EAM (force field) run on CoAl₂ [P3̄m1], at 2 GPa finished: atomic volume = 13.0 Å³ per atom
r2SCAN+D3(BJ)-ATM run on In₄Bi₃Sb [P4̄3m] finished: atomic volume = 37.2 Å³ per atom
DFT-r2SCAN run on Cs₃YBr₆ [Fm3̄m], at 3 GPa finished: atomic volume = 40.3 Å³ per atom
DFT-PBEsol run on CaSn3Se2S2 [P4/mmm], -1% biaxial strain in the (001) plane finished: atomic volume = 24.4 Å³ per atom
AM05 run on RuTiCN [P6₃mc] finished: atomic volume = 10.0 Å³ per atom
PET-OMAD-S (machine-learned potential) run on La₂WS₆ [R3̄] finished: atomic volume = 22.6 Å³ per atom
PET-OMat-S (machine-learned potential) run on Ca2TiSnO6 [P4/mmm], at 12 GPa finished: atomic volume = 11.8 Å³ per atom
PBE+D3(BJ) run on Zn3As2 [Pn-3m] finished: atomic volume = 20.3 Å³ per atom [expt.: volume = 19.61 Å³/atom (diffraction)]